Simulation summary

crystal & space group & system & functional & remark & result & measured \\
\hline
MgSc2S4 & Fd-3m & - & r2SCAN & - & magnetic moment per atom 0.00 μB/atom & - \\
BaSr3Al8 & Pmm2 & interstitial H & r2SCAN & - & binding energy of a single interstitial H atom 0.22 eV; volume change on inserting one H atom 3.7 Å³; change in total magnetic moment of the cell on adding one H atom 0.00 Bohr magnetons & - \\
Li2PdH6 & Fm-3m & - & r2SCAN & - & crystallographic density D$_{x}$ 2.83 g/cm^3; E$_{hull}$ (compound itself excluded from the hull) 46 meV atom⁻¹; energy of cohesion 2.59 eV/atom & - \\
monoclinic zirconium tetrafluoride & No. 14 & - & r2SCAN & - & heat of formation -4.04 eV/atom & ZrF4 (C2/c): formation enthalpy -1911 kJ/mol (298 K, fluorine bomb calorimetry) \\
tetragonal bismuth oxybromide & No. 129 & - & r2SCAN+rVV10 & no self-trapped carrier was found & self-trapping energy of the electron polaron 0.00 eV & - \\
hexagonal LiC$_{2}$ & No. 191 & - & PBE & - & crystallographic density D$_{x}$ 2.53 g/cm^3; E$_{hull}$ (compound itself excluded from the hull) 188 meV atom⁻¹; energy of cohesion 5.59 eV/atom; DOS at the Fermi level 0.08 per eV per atom & - \\
orthorhombic Zr$_{3}$Ni$_{2}$ (111) & No. 65 & no spin & r2SCAN & - & work function φ 3.90 eV & - \\
trigonal lead metaantimonate & No. 162 & - & HSE06+D3 & - & theoretical band gap 3.40 eV & optical gap 3.54 eV (taking the edge as indirect, at an unstated temperature, by diffuse reflectance, on a powder) \\